First-principles data

[PET-MAD-S 1.6 (machine-learned potential)] hafnium nitride (space group P63/mmc, no. 194), [0001] axis strained uniaxially by -1.6% (remark: without LO-TO splitting): highest Γ-point phonon frequency = 658 cm^-1
[DFT-PBEsol] AgBi2CuNi4 (space group Pm, no. 6): D_calc = 10.95 g/cm3, mean NN distance = 2.465 Å, lattice parameter a = 5.420 Å, b lattice parameter = 3.851 Å, c = 6.542 Å, interaxial angle β in the conventional cell = 113.7 degrees
[DFT (LDA)] GaAlAsSb (space group Pmm2): volume = 25.1 A^3/atom
[PET-OMat-S (machine-learned potential)] FeLa4Mn3Si4 (space group Pmm2, no. 25), under biaxial strain of +3% in the (001) plane: volume = 21.2 A^3/atom
[r²SCAN+rVV10] GeSb2Se4, 2D slab (remark: doubtful): CBM depth below vacuum = 4.72 eV
[DFT-PBEsol] Hg3Li (space group P63/mmc, no. 194), under biaxial strain of +2.4% in the (0001) plane (remark: doubtful): energy relative to the unstrained structure = 3.046 meV/atom
[DFT-PBE] aragonite-type lead carbonate, under biaxial strain of +2% in the (001) plane (remark: doubtful): hole effective mass (harmonic mean over directions) = 3.435 m0
[GFN1-xTB (tight binding)] Ge7Si3 (space group R3m), -0.8% biaxial strain in the (10-10) plane (remark: doubtful: the gap is so narrow that the bands may be inverted): electron effective mass m* = 0.31 m0
[PET-MAD-S 1.6 (machine-learned potential)] platinum diselenide, 2D slab, isotropic in-plane strain of +1.5%: energy relative to the unstrained structure = 4.690 meV/atom, mean in-plane stress (σ_xx + σ_yy)/2 (negative in compression) = 1.233 N/m
[DFT-PBEsol] hexagonal close-packed magnesium, under biaxial strain of -1.2% in the (11-20) plane: strain along the (11-20) plane normal = 0.887 %
[PBE+D3(BJ)] zincblende silver chloride: calculated E_g = 1.19 eV; vs experiment: AgCl (Fm-3m): band gap = 3.0 eV
[DFT-PBEsol] ordered Sn0.25Ge0.75O2 (space group C2, no. 5), constrained to the SnSi3O8 lattice: mean NN distance = 1.771 Å, mean distance d_avg of the 4 nearest atoms from the Ge site = 1.756 Å